First-principles data

| formula | symmetry | system | experiment | theory | remark | result |
|---|---|---|---|---|---|---|
| Ni4HfP2 | P42/mnm, no. 136 | - | - | r²SCAN+rVV10 | - | enthalpy of formation -0.82 eV atom⁻¹ |
| Ta2Hf2S3Se5 | Pm, no. 6 | - | - | r²SCAN+D3(BJ) | - | average layer spacing d_avg 6.124 angstrom |
| KICl2 | C2/c | (001) surface, 4.3 Å film | - | PBEsol | - | E_vac − E_CBM 3.67 eV |
| ZrTiTaGe2 | Cmmm | - | - | PBEsol | - | density of states within about 0.4 eV of the Fermi energy 0.506 states/eV per atom; shear modulus (VRH average) 97.43 GPa; Young's modulus E in the Hill approximation 243.2 GPa; Γ-point frequency of the computational cell's topmost phonon branch 314.9 cm-1; alloy formation enthalpy from the P4/mbm parent compounds Ti2TaGe2 and Zr2TaGe2 21.60 meV per atom; Poisson's ratio from the Hill-averaged bulk and shear moduli 0.248 |
| Hf5VAg4 | Cmmm | - | - | HSE06 | - | theoretical band-gap energy 0.00 eV |
| CeAgPb | P63mc | (10-10) surface, 4.2 Å film | - | r2SCAN | - | density of states within about 0.2 eV of the Fermi energy 2.894 states/eV per atom; spin polarization near the Fermi level 72.14 %; max. atomic spin moment m_s 0.956 Bohr magnetons |
| Co5Ir2 | C2/m, no. 12 | - | - | PBEsol+DMFT | - | theoretical band-gap energy 0.00 eV |
| Ru2CoNb3Si3 | Amm2, no. 38 | - | - | r2SCAN | - | calculated density 8.099 g cm⁻³; mean nearest-neighbor separation 2.462 angstrom; a 3.742 angstrom; unit-cell parameter b 10.97 angstrom; lattice parameter c 6.235 angstrom; mean bond length at the Ru site for 12-fold coordination 2.719 angstrom |
| Sb5Se5S2 | C2/m, no. 12 | - | - | PET-OMat-S (machine-learned potential) | without LO-TO splitting | highest-frequency Γ mode without LO–TO splitting 231 cm-1 |
| ZnCs2Si | Cmcm, no. 63 | neutral interstitial Cu atom (Cu_i), 32 atoms per supercell | - | PBEsol+D3(BJ) | - | net spin magnetization integrated over the cell 0.994 Bohr magnetons; max. atomic spin moment m_s 0.097 Bohr magnetons |
| wurtz-stannite CdAg2SiS4 | - | vanadium-for-Ag substitution, substituted fraction x = 1/8 | undoped CdAg2SiS4 (Pmn21): band gap 2.56 eV (powder, diffuse reflectance) | r²SCAN+D3(BJ)-ATM | - | theoretical max. energy gap near E_F 0.621 eV; theoretical electronic gap between occupied and empty levels 0.000 eV |
| U2MoWN8 | I4/mmm | - | - | r²SCAN+SOC | - | theoretical band-gap energy 0.00 eV |
| Mg2BrI3 | Pm, no. 6 | - | - | HSE12 | - | theoretical max. energy gap near E_F 4.821 eV; theoretical electronic gap between occupied and empty levels 4.821 eV |
| Pd2Au8Al | C2/m | (100) surface, 6.9 Å film | - | HSE06 | - | theoretical band-gap energy 0.00 eV |
| Cu2AuPd5 | I4/mmm, no. 139 | - | - | r2SCAN | - | density of states within about 0.4 eV of the Fermi energy 0.817 states/eV per atom |
| TiCoNiZn | I-4m2 | Ir substituting for Co, 1 in 8 | - | HSE12 | - | density of states within about 0.4 eV of the Fermi energy 0.257 states/eV per atom |
| Ga2Cs2As2O | C2/m, no. 12 | - | - | SevenNet-l3i5 (machine-learned potential) | - | shear modulus (VRH average) 9.17 GPa; Young's modulus E in the Hill approximation 23.74 GPa; Poisson's ratio from the Hill-averaged bulk and shear moduli 0.295; polycrystalline P-wave velocity 2.565 km s⁻¹; polycrystalline transverse sound velocity 1.383 km s⁻¹; Debye temperature (elastic) 150.9 K |
| Nb2Ru3In | P4/mmm | neutral Nb-on-In antisite, 24-atom cell, from the pure elements | - | r2SCAN | - | formation enthalpy 0.61 eV |
| wolframite-type WNiO4 | - | - | ordered moment 2.25 μB (for Ni, by neutron diffraction, on a single crystal) | r²SCAN+rVV10 | not the ground state | max. atomic spin moment m_s 1.674 Bohr magnetons |
| GdCsTe4 | P4/nbm, no. 125 | neutral Gd interstitial (Gd_i), 24 atoms per supercell | - | PBEsol | - | largest atomic shift in the host crystal 0.578 angstrom |
| (100) AlIn2PAs2 surface | I-4m2, no. 119 | film thickness 8.3 Å | - | HSE06 | - | theoretical smallest direct gap 1.953 eV |
| CaP2N4 | Cc, no. 9 | Mo-for-P substitution (MoP) (site 2 of 2), substituted fraction x = 1/8 | - | r²SCAN+D3(BJ) | - | substitution energy 2.66 eV |
| (100) MnCrSb2O8 surface | Cmmm, no. 65 | film thickness 9.6 Å | - | HSE06 | not the ground state | net magnetic moment μ 0.47 μB per atom |
| Ag4Ca4Te4ICl3 | Cm, no. 8 | - | - | rev-vdW-DF2 | - | cell volume per atom 28.5 Å^3/atom |
| La2CoGe2 | C2/m | Y substituting for La (11-fold site), 1 in 12 | - | r2SCAN | - | density of states within about 0.4 eV of the Fermi energy 0.736 states/eV per atom |
| Ni5CuHf2 | Pmm2, no. 25 | - | - | r2SCAN | - | cell volume per atom 12.9 Å^3/atom |
| SrAuAs | P-6m2 | (11-20) surface, 4.4 Å film | - | N12-SX | - | theoretical smallest direct gap 1.136 eV |
| ZnAuNi2 | I-4m2, no. 119 | - | - | BLYP | doubtful: it includes the strain energy of another functional's geometry | enthalpy of formation 0.01 eV atom⁻¹ |
| (010) IrSiTe surface | P21/c, no. 14 | film thickness 6.3 Å | - | HSEsol | - | ionization energy 5.11 eV |
| Ta4VCrFe2 | P4/mmm | - | - | PET-OMat-S (machine-learned potential) | - | cell volume per atom 14.7 Å^3/atom |
| Al2Fe3 | Fdd2, no. 43 | - | - | PBEsol | - | density of states within about 0.2 eV of the Fermi energy 0.776 states/eV per atom; spin polarization near the Fermi level -36.72 %; shear modulus (VRH average) 35.36 GPa; Young's modulus E in the Hill approximation 98.64 GPa; max. atomic spin moment m_s 2.085 Bohr magnetons; Poisson's ratio from the Hill-averaged bulk and shear moduli 0.395 |
| NbV4Ru | Amm2 | - | - | PET-OMAD-S (machine-learned potential) | - | bulk modulus 193 GPa |